Computed values

ordered Cs0.5K0.5HBr2 in I422, #97
functional: PBEsol
computed bandgap energy: 4.38 eV

ordered Ba0.5Sr0.5Rh2GeAs in Amm2, #38
functional: LDA
remark: doubtful: it includes the strain energy of another functional's geometry
energy relative to the composition-weighted average of BaRh2GeAs and SrRh2GeAs in their I4mm forms: 15.85 meV per atom

Ca2Co4B4ON in Cmmm, +1.2% uniaxial strain along [100]
functional: r2SCAN
volume: 10.3 Å^3/atom

cubic BN
functional: r2SCAN
remark: without LO-TO splitting
ω_max(Γ): 1043 1/cm
experimental value: highest zone-centre phonon = 1055 cm⁻¹ (zinc blende, UV Raman)

TlGeSbI6 in P312
functional: r2SCAN
length of lattice vector a: 7.710 angstrom
c-axis lattice parameter: 7.648 angstrom
density ρ: 4.893 g/cm³
mean NN distance: 3.069 angstrom

ordered Ga0.75Al0.25P0.5Sb0.5 in R3m, #160, ε_[11-20] = +1.2%, uniaxial
functional: r2SCAN
strain-induced change in total energy: 0.892 meV per atom
uniaxial stress (tension positive): 1.034 GPa

Al3PAsSb in Cm, #8
functional: SevenNet-0 (machine-learned potential)
remark: without LO-TO splitting
ω_max(Γ): 401 1/cm

NiZnMg2 in P4/mmm, #123
functional: PET-OMat-S (machine-learned potential)
bulk modulus B: 70 GPa

stannite ZnAg2SiSe4
functional: r2SCAN
heat of formation: -0.44 eV atom⁻¹

PbB2ZrSO5 in P1, #1
functional: HSE06
computed bandgap energy: 4.36 eV

V2WC2 in R-3m, #166, with the lattice vectors of TiV2C2
functional: HSE06
remark: without LO-TO splitting
ω_max(Γ): 663 1/cm

IrFe4 in I4/m, #87
functional: HISS
computed bandgap energy: 0.00 eV